DFT results

compound  symmetry  system  theory  remark  result  expt.
chalcopyrite ZnSnAs2  -  [110] axis strained uniaxially by +2.4%  r²SCAN50  -  calculated band gap 2.55 eV  unstrained ZnSnAs2 (I-42d): band gap 0.75 eV
Hf3Cr2In3  #71  ferromagnetic  GGA-PBEsol  -  density of states within about 0.4 eV of the Fermi level 0.876 states/eV per atom; spin polarisation near the Fermi level -17.82 %; largest spin moment on one atom 2.050 μB  -
CBr4  #121  at 3 GPa  HSE06+D3  -  lattice constant a 5.314 Å; lattice constant c 8.945 Å; density 4.360 g/cm³; mean distance to the nearest neighbour 1.922 Å; shortest distance from Br to its first shell of neighbours 1.922 Å; longest distance from Br to its first shell of neighbours 1.922 Å  CBr4 (C2/c) at ambient pressure: density 3.42 g/cm³
BaCu2O3  #65  (001) biaxial strain, ε∥ = +1%, ε⊥ = 0  HSE06 hybrid DFT  -  density of states within about 0.2 eV of the Fermi level 0.187 states/eV per atom  -
MnRu3Co  I4mm  -  r2SCAN meta-GGA  not the ground state; doubtful  density 10.47 g/cm³; mean distance to the nearest neighbour 2.584 Å; lattice constant c 18.23 Å; mean distance from the Ru site to its 8 nearest neighbours 2.619 Å  -
Pd5Ag2As  I4/mmm  -0.75% biaxial strain in the (110) plane  GGA-PBEsol  -  density of states within about 0.2 eV of the Fermi level 0.489 states/eV per atom; energy relative to the unstrained cell 0.703 meV/atom; mean in-plane stress, positive in tension -0.919 GPa  -
TiWAlC  #187  [1-100] axis strained uniaxially by -0.5%  GGA-PBEsol  -  density of states within about 0.2 eV of the Fermi level 0.538 states/eV per atom; energy relative to the unstrained cell 0.326 meV/atom; uniaxial stress, positive in tension -1.481 GPa  -
Sc5In4Tl  P4/mmm  -  r2SCAN meta-GGA  -  volume 22.5 Å³/atom  -
Hf2Sn2S5Se3  #156  -  PET-OMat-S+D3(BJ) (machine-learned potential)  -  volume 23.3 Å³/atom  -
Mn2GeCl6  C2/m  spins parallel  HSE06 hybrid DFT  -  magnetic moment 1.11 μB/atom  -
Rh2Al2Sn  P-3m1  -  HSE06 hybrid DFT  -  bulk modulus 160 GPa  -
In7Te10  #155  at 1.5 GPa  r2SCAN meta-GGA  -  volume 35.3 Å³/atom  In7Te10 (R32) at ambient pressure: volume 35.52 Å³/atom (diffraction)